First-principles data

CrRb$_{2}$F$_{5}$ (P4/mmm)
functional: r²SCAN+U
max. atomic moment: 2.38 Bohr magnetons
magnetization: 0.00 T
lowest energy among non-FM spin configurations, referenced to FM: -12 meV per magnetic atom

USi (Cmcm)
functional: DFT-r2SCAN
magnetic moment: 0.00 μB per atom

P$_{2}$Se$_{2}$S (Cm)
functional: vdW-DF3-opt2
formation energy from the elements: -0.03 eV per atom

Nb4B3C2 (Cmcm)
functional: DFT-PBE
atomic volume: 10.7 Å3/atom
expt.: volume = 10.55 Å³/atom (diffraction)

Cd$_{14}$Pt$_{3}$Ba$_{2}$ (R-3m)
functional: DFT-r2SCAN
formation energy from the elements: -0.35 eV per atom

MgPdSn (Pnma)
functional: DFT-PBE
formation energy from the elements: -0.52 eV per atom

PtBaCl$_{6}$ (R-3)
functional: GW (G0W0@HSE06)
theoretical bandgap: 4.35 eV

Hf$_{4}$KS$_{8}$ (F-43m)
functional: DFT-PBE
volumetric mass density: 5.14 g/cm^3
energy above the lowest-energy combination of other phases: 102 meV/atom
E$_{coh}$ per atom: 5.38 eV per atom
total density of states (TDOS) at E$_{F}$: 0.32 per eV per atom

Si$_{3}$H$_{3}$N$_{2}$Cl$_{7}$ (P1)
functional: DFT-HSE06
theoretical lowest direct bandgap: 6.51 eV

Tc$_{2}$Os$_{2}$Sr$_{3}$O$_{12}$ (R32)
functional: DFT-r2SCAN
atomic volume: 12.5 Å3/atom

Sn$_{2}$OI$_{2}$ (Ibam)
functional: r²SCAN+rVV10
atomic volume: 32.2 Å3/atom

NaDyS2 (R-3m)
functional: rev-vdW-DF2
volumetric mass density: 4.64 g/cm^3
energy above the lowest-energy combination of other phases: -118 meV/atom

GaZn$_{2}$AgTe$_{4}$ (Pmn2$_{1}$)
functional: DFT-r2SCAN
volumetric mass density: 5.74 g/cm^3
energy above the lowest-energy combination of other phases: 9 meV/atom
E$_{coh}$ per atom: 2.66 eV per atom

MoP2O7 (C2)
functional: DFT-r2SCAN
magnetic moment: 0.00 μB per atom

Pd3Bi2S2 (I213)
functional: r²SCAN+rVV10
formation energy from the elements: -0.40 eV per atom

LiMgCN$_{5}$ (P2$_{1}$/m)
functional: DFT-r2SCAN
atomic volume: 10.9 Å3/atom